monoclinic Y₃CoC₄ (C2/m)
functional: DFT-r2SCAN
heat of formation: -0.42 eV/atom

LiSb3O8 (P21/c)
functional: DD-r²SCANH
calculated Eg (direct): 4.297 eV

trigonal InSbSSe₂ (P3m1), uniaxial strain ∥ [112̄0]: -0.5%
functional: rev-vdW-DF2
harmonic mean of the directional hole effective masses: 0.436 mₑ
median optical transition energy: 2.862 eV
elastic strain energy: 0.123 meV atom⁻¹
uniaxial stress σ (positive in tension): -0.288 GPa

B6NP4As (P3m1)
functional: DFT (LDA)
remark: doubtful: it includes the strain energy of another functional's geometry
heat of formation: -0.26 eV/atom

hexagonal Pd₂Co₃In₃ (P6̄2m)
functional: PBEsol+DMFT
maximum long-time d-shell magnetic moment in the paramagnetic phase: 1.339 μ_B
highest instantaneous on-site magnetic moment of the d electrons: 1.749 μ_B
effective mass enhancement: 4.780

open-framework silicon (Si24)
functional: PET-OMat-S (machine-learned potential)
V/N: 22.0 A^3/atom
measured: Si (Fd-3m): volume 20.02 Å³/atom (diffraction)

rhombohedral V₃Cr₂ (R3̄m)
functional: BEEF-vdW
V/N: 12.6 A^3/atom

Na2BePbP2 (P3m1), -2% biaxial strain in the (0001) plane
functional: DFT (LDA)
V/N: 20.1 A^3/atom

orthorhombic Hf₂TiN (Cmmm)
functional: HSE12s
electronic DOS in a window of about ±0.2 eV centered on the Fermi energy: 0.417 states/eV per atom
⟨vF⟩: 4.290 10⁵ m/s

cubic trimanganese silicide (Pm3̄m), in the Mn₃Ge lattice
functional: PET-OMat-S (machine-learned potential)
bulk modulus: 207 GPa

Pb5SnS6 (P2/m), at 3 GPa
functional: DFT (LDA)
calculated band gap: 0.00 eV

monoclinic RhAg₃Cu₄ (P2/m), +0.8% (001) biaxial strain
functional: DFT-PBEsol
electronic DOS in a window of about ±0.2 eV centered on the Fermi energy: 0.477 states/eV per atom
elastic strain energy: 1.547 meV atom⁻¹
avg. in-plane stress (+ = tension): 2.144 GPa

Ta3V3N10 (Amm2), +1% biaxial strain in the (001) plane, other dimensions held
functional: DFT-PBEsol
harmonic mean of the directional hole effective masses: 0.415 mₑ
elastic strain energy: 3.112 meV atom⁻¹
avg. in-plane stress (+ = tension): 4.505 GPa

P (Immm), at 4 GPa
functional: r²SCAN+D3(BJ)
V/N: 13.8 A^3/atom
measured: P (Cmce) at ambient pressure: volume 19.03 Å³/atom (293 K, diffraction)

NaBrF6 (R-3m)
functional: DFT-PBEsol
crystallographic density Dx: 2.900 g/cm³
average distance from each atom to its closest neighbor: 2.023 Å

Ta2TiWN2 (P21/m)
functional: DFT-PBEsol
calculated band gap: 0.00 eV

wolframite indium tantalate (P2/c), -3% strain along [100], no Poisson relaxation
functional: DFT-PBEsol
calculated band gap: 3.79 eV

GdH3 (P63/mmc)
functional: PET-OMat-S (machine-learned potential)
V/N: 10.1 A^3/atom
measured: GdH3 (P-3c1): volume 10.13 Å³/atom (diffraction)

CePtSi (I41md)
functional: rVV10+SOC
V/N: 21.4 A^3/atom

tetragonal LaPtPb₂Si (I4mm)
functional: HISS
electronic DOS in a window of about ±0.2 eV centered on the Fermi energy: 0.228 states/eV per atom

rhombohedral Cd₂SnGeS₆ (R3)
functional: DFT (LDA)
remark: doubtful: the gap is so narrow that the bands may be crossed or inverted
calculated Eg (direct): 0.256 eV

PdAu2 (C2/m), -3.6% uniaxial strain along [010], other dimensions held
functional: TM
electronic DOS in a window of about ±0.2 eV centered on the Fermi energy: 0.348 states/eV per atom

trigonal LiCrTe₂ (P3̄m1)
functional: DFT (LDA)
remark: doubtful: it includes the strain energy of another functional's geometry
heat of formation: -0.43 eV/atom

triclinic C₄H₅BrClN₃ (P1̄), +3% (001) biaxial strain
functional: HSE06+D3
me*: 3.23 mₑ